Computed values

PET-OMat-S (machine-learned potential) predicts that WIn₂B₂ [Imm2] (+2.25% shear strain between [100] and [010]) has an energy relative to the unstrained cell of 0.390 meV/atom and a shear stress of 0.389 GPa.

MACE-MPA-0 (machine-learned potential) predicts that BAl₃Sb₂As₂ [Amm2] has a formation energy of -0.04 eV/atom.

PBE+U gives a sheet of CuF2 an electron affinity of 5.21 eV.

AM05 predicts that cubic PbHfO₃ has a volume of 13.8 Å³/atom. When PbHfO3 (Pbam) is measured, the volume is 14.12 Å³/atom (diffraction).

r2SCAN+rVV10 gives TiSiC2 [P3m1] (+0.75% biaxial strain in the (0001) plane) a volume of 11.7 Å³/atom.

rev-vdW-DF2 gives GaAlNSb [R3m] (remark: doubtful) a mean Fermi velocity of 9.106 10⁵ m/s.

DFT-HSE06 gives WNb₂VO₈ [Pm] a theoretical band gap of 0.00 eV.

DFT-PBEsol predicts that LuNbO₄ [P-4m2] (at 4 GPa) has a theoretical band gap of 1.32 eV.

optB88-vdW gives MgGePb₂N₄ [Aem2] a theoretical band gap of 0.00 eV.

DFT-PBE predicts that Al4P3As [Amm2] has a hole mass (harmonic mean over directions) of 0.327 m_e.

EDIP (force field) predicts that 4H-SiC [P63mc] (+2.4% biaxial strain in the (0001) plane) (remark: without LO-TO splitting) has a highest zone-center phonon frequency of 1087 cm-1. Measurements on unstrained SiC (3C (zinc blende), F-43m) find a highest zone-centre phonon of 797.5 cm⁻¹ (292 K, FTIR reflectance).

DFT-PBE gives MoNbN₂ [P-6m2] (remark: without LO-TO splitting) a highest zone-center phonon frequency of 613 cm-1.

RPBE gives Cs4Cl3Br [Pmmm] a hole mass (harmonic mean over directions) of 1.171 m_e.

DFT-PBEsol gives SnCdSe₂ [P4/mmm] a density of 6.673 g/cm³, a mean distance to the nearest neighbour of 2.893 Å, a lattice constant a of 4.091 Å, a lattice constant c of 5.786 Å and a mean distance from the Se site to its 6 nearest neighbours of 2.893 Å.

DFT-r2SCAN gives MoTaN₂ [Pnnm] (remark: doubtful: it includes the strain energy of another functional's geometry) a formation energy of -0.84 eV/atom.

DFT-PBEsol predicts that ordered Sc₀.₅In₀.₅N [R-3m] (-2.4% biaxial strain in the (0001) plane) (remark: doubtful) has an energy relative to the unstrained cell of 20.31 meV/atom.

DFT-PBE gives Mg7Ti [P-6m2] (+1.5% biaxial strain in the (0001) plane, other dimensions held) a net magnetic moment of 0.18 μB/atom.

PET-OMat-S (machine-learned potential) predicts that vacancy-ordered double perovskite Rb₂TiCl₆ [Fm-3m] (remark: without LO-TO splitting) has a highest zone-center phonon frequency of 314 cm-1.

GFN1-xTB (tight binding) predicts that ordered Sn₀.₁₂₅Si₀.₃₇₅Ge₀.₅ [Amm2] (-2% biaxial strain in the (010) plane) has a volume of 23.6 Å³/atom.

PET-OMAD-S (machine-learned potential) gives Sn₂PbSi [Pmm2] (+1.5% uniaxial strain along [010]) an energy relative to the unstrained cell of 1.107 meV/atom and a uniaxial stress, positive in tension of 0.737 GPa.

DFT-PBEsol gives MgCd₂SeTe₂ [P3m1] an elastic Debye temperature of 175.6 K.

DFT-PBEsol predicts that TaTiW₂ [Pmmm] has a formation energy of -0.02 eV/atom.

DFT-PBE predicts that ordered Hf₀.₅Zr₀.₅WCr [Imm2] (-0.8% uniaxial strain along [010]) has a density of states within about 0.2 eV of the Fermi level of 0.533 states/eV per atom.

PBE+D3(BJ) gives ordered W₀.₅Mo₀.₅SSe [P-6m2] (+2% uniaxial strain along [1-100], other dimensions held) (remark: without LO-TO splitting) a highest zone-center phonon frequency of 419 cm-1.

DFT-PBE gives CaMnPb2 [I4/mmm] (remark: not the ground state) a density of states within about 0.2 eV of the Fermi level of 0.822 states/eV per atom, a spin polarisation near the Fermi level of -29.76 % and a largest spin moment on one atom of 3.733 μB.

DFT-PBEsol predicts that ordered Sn₀.₅Ge₀.₅ [I-4m2] has a lattice constant a of 5.444 Å, a lattice constant c of 3.037 Å, a density of 7.059 g/cm³, a mean distance to the nearest neighbour of 2.826 Å, a shortest distance from Sn to its first shell of neighbours of 2.826 Å and a longest distance from Sn to its first shell of neighbours of 3.037 Å.

DFT (LDA) gives Ru₃Pt [Pm-3m] a volume of 13.4 Å³/atom.

DFT (LDA) gives Y₃Sc₂AlN₆ [P3m1] (P3m1 order with 14% unlike pairs) (remark: doubtful: the gap is so narrow that the bands may be crossed or inverted) a theoretical band gap of 0.08 eV.

DFT-PBE gives a 2D sheet of SnSb₂Se₂Te₂ (+1.6% uniaxial strain along a shortest lattice vector) (remark: doubtful) an electron affinity of 4.47 eV.

revPBE predicts that a 2D sheet of V₂O₅ (+1.5% biaxial strain in its plane) has an energy relative to the unstrained cell of 2.719 meV/atom and a mean in-plane stress, positive in tension of 1.728 N/m.

SevenNet-0 (machine-learned potential) gives Ba3ZrSn2O9 [Cmmm] (-2.25% biaxial strain in the (001) plane) an energy relative to the unstrained cell of 14.56 meV/atom and a mean in-plane stress, positive in tension of -7.222 GPa.

optB86b-vdW predicts that ordered Hf₀.₂₅Ti₀.₇₅Si₀.₅Ge₀.₅ [Pm] has a volume of 16.0 Å³/atom.